First-principles data

Ce3InC in Pm-3m by r2SCAN+rVV10 -> ΔEf -0.45 eV/atom
ReTiW in P4mm, No. 99 by r²SCAN -> ΔEf -0.29 eV/atom
B8 barium monoxide by r2SCAN0 -> ΔEf -2.73 eV/atom [observed: BaO (Fm-3m): formation enthalpy = -132.3 kcal/mol (298 K)]
CCa₂F₂N₂ in P-3m1, No. 164 by HSE06+D3 -> ΔEf -2.33 eV/atom
C₂TaZr in R-3m, No. 166 by r²SCAN -> ΔEf -0.89 eV/atom
CoIr₃ in I4/mmm, No. 139 by r²SCAN -> ΔEf 0.00 eV/atom
MnO₂Rb in P-1, No. 2 by r²SCAN -> ΔEf -1.97 eV/atom
Ga₄O₉Sr₃ in P-1, No. 2 by r2SCAN+rVV10 -> ΔEf -2.59 eV/atom
Y2AgTe in R-3m by HSE -> ΔEf -0.82 eV/atom
titanium(II) telluride in Pnma, No. 62 by r²SCAN -> ΔEf -0.78 eV/atom
La₂PSi in Cmcm, No. 63 by HSE -> ΔEf -1.31 eV/atom
C₂InTa₄ in Cmcm, No. 63 by r²SCAN -> ΔEf -0.34 eV/atom
Cu₂Sn₂Y in P4/nmm, No. 129 by r²SCAN -> ΔEf -0.37 eV/atom
Os₂TaTm in P4/mmm, No. 123 by r²SCAN -> ΔEf -0.46 eV/atom
Fe2Ge3 in R-3c by r²SCAN -> ΔEf 0.20 eV/atom
Zr4GaC3 in P63/mmc by r²SCAN -> ΔEf -0.94 eV/atom
CdAlSbTe in Pca21 by r²SCAN -> ΔEf -0.41 eV/atom
GaMnNi₂ in I4/mmm, No. 139 by r²SCAN -> ΔEf -0.39 eV/atom [observed: GaMnNi2 (Fm-3m): formation enthalpy = -119 kJ/mol (give or take 0.04, by high-temperature direct reaction calorimetry)]
BiZr₅ in Cmmm, No. 65 by r²SCAN -> ΔEf -0.16 eV/atom
Ba3LaO4 in C2/m by r²SCAN -> ΔEf -2.81 eV/atom
LuP₃Pt₇Sr₂ in I-4m2, No. 119 by r²SCAN -> ΔEf -1.12 eV/atom
N₂O₃Zr₃ in Cmcm, No. 63 by HSE -> ΔEf -2.79 eV/atom
AsCrNi in P-62m, No. 189 by r²SCAN -> ΔEf -0.34 eV/atom
BiO₅Sb in P2₁2₁2₁, No. 19 by r²SCAN -> ΔEf -1.02 eV/atom
NNd₂ in R-3m, No. 166 by r²SCAN -> ΔEf -1.03 eV/atom
SrHgBr4 in I41/a by r²SCAN -> ΔEf -1.47 eV/atom
manganese(II) titanate-II by r2SCAN+U -> ΔEf -2.80 eV/atom [observed: MnTiO3 (R-3): formation enthalpy = -1359 kJ/mol (298 K, Kubaschewski's thermochemical tables)]
AsErOZn in P4/nmm, No. 129 by r²SCAN -> ΔEf -2.06 eV/atom
calcium monocarbide in C2/m, No. 12 by vdW-DF-cx -> ΔEf -0.06 eV/atom
Bi2Sn2S5 in P-3m1 by rev-vdW-DF2 -> ΔEf -0.45 eV/atom
Cl₆CrFLi₄ in F-43m, No. 216 by r2SCAN+U -> ΔEf -1.99 eV/atom
BaCdGeSe₄ in Ama2, No. 40 by r2SCAN+rVV10 -> ΔEf -1.09 eV/atom